Calculated properties

AgSr4 [Fdd2]
functional: r2SCAN
formation energy: -0.09 eV per atom

VTaGe [P-62m]
functional: PBEsol+SOC
total magnetic moment per atom: 0.35 μB/atom

Ti2WTa3C6 [P-1]
functional: r2SCAN
density of states within about 0.4 eV of the Fermi energy: 0.324 states/eV per atom

Al3Cu8Ru [P3m1], neutral Al-site vacancy (V_Al) (next to 5 Cu and 3 Ru), cell size N_atoms = 48
functional: PBEsol
density of states within about 0.4 eV of the Fermi energy: 0.404 states/eV per atom

Ti3MoGa2 [P4/mmm], (110) surface, 9.0 Å film
functional: HSE06
remark: doubtful: it includes the strain energy of another functional's geometry
surface formation energy: 2.05 J m-2

FeBi2HfO6 [P21/c]
functional: AM05
total magnetic moment per atom: 0.40 μB/atom

weberite calcium pyroantimonate
functional: PBEsol
V/N: 12.8 Å³/atom
experimental value: Ca2Sb2O7 (Fd-3m): volume = 12.27 Å³/atom (diffraction)

AgAlTe2 [P21/c]
functional: HSE06
average bond length from Al to its 4 closest atoms: 2.635 Å

IrRu [Cm], neutral antisite Ir on the Ru sublattice (Ir_Ru) (site 4 of 5), cell size N_atoms = 30
functional: HSE06
density of states within about 0.4 eV of the Fermi energy: 0.758 states/eV per atom

In2S3 [R-3c], Ni substituting for In, 1 in 12
functional: PBEsol
energy of substitution: 1.69 eV

La6ZrO12 [R-3], neutral Cu interstitial, 38-atom cell
functional: r2SCAN
maximum atomic displacement in the host lattice: 0.831 Å

RhKSe2 [P-3m1], (10-10) face, film 16.5 angstroms in thickness
functional: optB88-vdW
electron affinity: 2.53 eV

Ga3Cu2Sc3 [Cmcm], substitutional Hf impurity at the Sc site (Hf_Sc) (next to 4 Cu, 7 Ga and 4 Sc), 1 out of 18
functional: PBEsol
density of states within about 0.4 eV of the Fermi energy: 0.664 states/eV per atom

InAl2 [P-3m1]
functional: PET-OMAD-S (machine-learned potential)
V/N: 19.5 Å³/atom

VNb3Ta4 [P4/mmm], neutral antisite Nb on the vanadium sublattice (Nb_V), 32-atom simulation cell, with respect to the elemental phases
functional: MACE-MPA-0 (machine-learned potential)
formation energy E_f: -0.01 eV

TlHg2WF6 [Immm], (001) face, film 9.7 angstroms in thickness
functional: HISS
vacuum work function: 4.52 eV

Ga5MnZr [P4/mmm], substitutional Pb impurity at the Ga site (Pb_Ga) (12-fold site), 1 out of 20
functional: SOGGA11
density of states within about 0.4 eV of the Fermi energy: 0.579 states/eV per atom
largest single-site spin moment (m_max): 0.000 μB

Mo6Ta [R-3m], (0001) face, film 19.1 angstroms in thickness
functional: vdW-DF2
vacuum work function: 4.43 eV

In4AlP5 [I-4m2], (100) surface, 4.1 Å film
functional: HSE06
computed energy gap: 2.51 eV
experimental value: Al0.2In0.8P (P63mc): band gap = 1.8 eV (nanostructure, 300 K, broad cathodoluminescence peak assigned to the shell)

EuFeO3 [Pnma], (100) surface, 8.0 Å film
functional: HISS
remark: not the ground state
largest single-site spin moment (m_max): 5.989 μB

PtCo2Fe [I-4m2], (100) face, film 7.2 angstroms in thickness
functional: PET-OMat-S (machine-learned potential)
surface formation energy: 2.32 J m-2

LuScO2 [R-3m], (11-20) surface, 3.5 Å film
functional: MS-B86bl
vacuum work function: 2.41 eV

Ga5In2P2As5 [Imm2], neutral antisite P on the In sublattice (P_In) (next to 4 As), cell size N_atoms = 28
functional: r2SCAN
average nearest-neighbor outward relaxation at the defect site: -0.109 Å
maximum atomic displacement in the host lattice: 0.355 Å

Ag8AuPt2 [C2/m]
functional: PBEsol
density of states within about 0.4 eV of the Fermi energy: 0.329 states/eV per atom